B2BaFHO8Si2 (space group Cm)
functional: r²SCAN
atomic volume: 10.5 Å^3/atom

AgBaCaO5Sm (space group Pmc21)
functional: r²SCAN
atomic volume: 14.5 Å^3/atom

ilmenite NiO3Ti
functional: r2SCAN+U
atomic volume: 10.1 Å^3/atom
experiment: volume 10.08 Å³/atom (diffraction)

Ge2N3Ti4 (space group Cmce)
functional: r²SCAN
atomic volume: 11.9 Å^3/atom

BInTi (space group P-3m1)
functional: r²SCAN
atomic volume: 14.9 Å^3/atom

TaN (space group P63/mmc)
functional: GGA-PBEsol
atomic volume: 10.4 Å^3/atom
experiment: volume 9.89 Å³/atom (diffraction)

CuHfF7 (space group P21)
functional: r2SCAN+rVV10
atomic volume: 11.7 Å^3/atom

PbInCl3 (space group Pnma)
functional: r2SCAN+rVV10
atomic volume: 30.0 Å^3/atom